Calculated properties

LaAgO3 [Ama2] by revPBE0 → calculated bandgap energy 3.57 eV
RbNaMgO2 [C2/c] by PBEsol+D3(BJ) → calculated bandgap energy 2.91 eV
Ba3HfZrTiO9 [P3m1] by r²SCAN → calculated bandgap energy 3.06 eV
AgCu2AsTe4 [I-42m], (001)-plane biaxial strain: -1.6% by HSE (remark: doubtful) → calculated bandgap energy 0.22 eV
W6MoSn [Pm-3], on the lattice of Nb6MoSn by HSE → calculated bandgap energy 0.00 eV
Pb2Ge3C [Cm], constrained to the Sn2Ge3C lattice by GAM → calculated bandgap energy 0.00 eV
GaPOSeS2 [P1] by TASK → calculated bandgap energy 3.54 eV
Re3N [P-6m2] by rVV10 → calculated bandgap energy 0.00 eV
ordered In1.5Al0.5O3 [R3] by GGA-PBEsol → calculated bandgap energy 1.74 eV
Zr3S4Te2 [P-3m1], under 6 GPa pressure by LDA+SOC → calculated bandgap energy 0.00 eV
Zr3AgZn2 [P4/mmm], (001)-plane biaxial strain: -1.6% by HSE → calculated bandgap energy 0.00 eV
Heusler TiNi2In by optB88-vdW → calculated bandgap energy 0.00 eV
pyrochlore In2Ge2O7 by DD-RSH-CAM → calculated bandgap energy 4.34 eV; vs measured: In2Ge2O7 (C2/m): band gap 4.43 eV
SnS [Cmc2_1], under 1 GPa pressure by PBE0 → calculated bandgap energy 1.79 eV; vs measured: SnS (orthorhombic, Pnma) at ambient pressure: band gap 1.08 eV (single crystal, 300 K, indirect, optical absorption)
MnSeF [P3m1], +2.25% shear strain between [11-20] and [1-100] by r²SCAN → calculated bandgap energy 0.00 eV
ordered In0.25Al0.75N [Pm], +2% biaxial strain parallel to (010), zero out-of-plane strain by DD-RSH-CAM → calculated bandgap energy 3.48 eV
Al3Y2GaN6 [P-6m2] by DSH → calculated bandgap energy 2.34 eV
AgIn2AsS2 [I-4m2], under 1 GPa pressure by HSE → calculated bandgap energy 0.84 eV
MgGa2Se4 [I-42m] by evGW0@r2SCAN → calculated bandgap energy 2.68 eV; vs measured: MgGa2Se4 (defect chalcopyrite-like, tetragonal, I-4): band gap 2.96 eV (powder, 300 K, UV-Vis-NIR diffuse reflectance)
Au3SnBi2 [I4/mmm] by HSE → calculated bandgap energy 0.00 eV
Sr2Sc2O5 [C2/m], under 5 GPa pressure by mTASK → calculated bandgap energy 5.12 eV
PtZnSi [F-43m] by LDA → calculated bandgap energy 0.00 eV
Ti2N2S [I4/mmm], constrained to the Hf2N2S lattice by SG4 (remark: doubtful: the gap is so narrow that the bands may be crossed or inverted) → calculated bandgap energy 0.08 eV
In5P2As3 [Cm], at 3 GPa by r²SCAN → calculated bandgap energy 0.67 eV; vs measured: In5P2As3 (alloy, F-43m): band gap 0.79 eV (film, 77 K, photoluminescence)
MgCdSSe [R3m] by r²SCAN → calculated bandgap energy 1.89 eV
W3TiV2C6 [P3m1] by GGA-PBEsol → calculated bandgap energy 0.00 eV
TiRuAl2 [F-43m], +2.4% biaxial strain in the (001) plane by HSE → calculated bandgap energy 0.99 eV
alpha-rhombohedral B, +2.4% biaxial strain parallel to (0001), zero out-of-plane strain by HISS → calculated bandgap energy 2.76 eV; vs measured: unstrained B (phase not stated): band gap 1.55 eV (298 K)
Ca3Fe2PbO9 [P-3m1] by GGA-PBEsol → calculated bandgap energy 0.00 eV
Ag2HgGeS2Te2 [C2] by optB88-vdW (remark: doubtful: the gap is so narrow that the bands may be crossed or inverted) → calculated bandgap energy 0.13 eV
VRh3 [Pm-3m], -1.5% uniaxial strain along [111] by HSE12 → calculated bandgap energy 0.00 eV
In3Al2P2As3 [R3m], +1% biaxial strain parallel to (0001), zero out-of-plane strain by HSE → calculated bandgap energy 1.16 eV